| Compound | Space group | Theory | Calculated band gap [eV] | experimental value |
|---|---|---|---|---|
| RbHgCl3 | P4/mmm | DFT-HSE06 | 2.65 | - |
| rubidium germanium bromide | R3m | DD-r²SCANH with spin-orbit coupling | 1.61 | RbGeBr3 (perovskite): band gap = 2.74 eV |
| β-LiAsSe2 | - | DD-r²SCANH with spin-orbit coupling | 1.32 | band gap = 1.11 eV (powder) |
| Cs3BP2 | R-3m | r²SCAN+rVV10 | 2.03 | - |
| Ni3CoO4 | Pm-3m | DFT-r2SCAN | 1.38 | - |
| Ti4Se5 | P-1 | DFT-r2SCAN | 0.14 | - |
| NaCu3S2 | P-42m | DFT-HSE06 | 1.68 | - |
| Cs2CrMoS4 | C2 | DFT-HSE06 | 1.12 | - |
| manganese(II) fluoride | P-31m | r²SCANh | 4.05 | MnF2 (rutile, P42/mnm): band gap = 9.0 eV |
| KMgBr3 | Pnma | DD-RSH-CAM with spin-orbit coupling | 6.30 | - |
| lithium aluminum hexahydride | R-3 | DD-RSH-CAM | 6.03 | - |
| potassium hexafluorostannate | P-3m1 | G0W0 with spin-orbit coupling | 10.41 | - |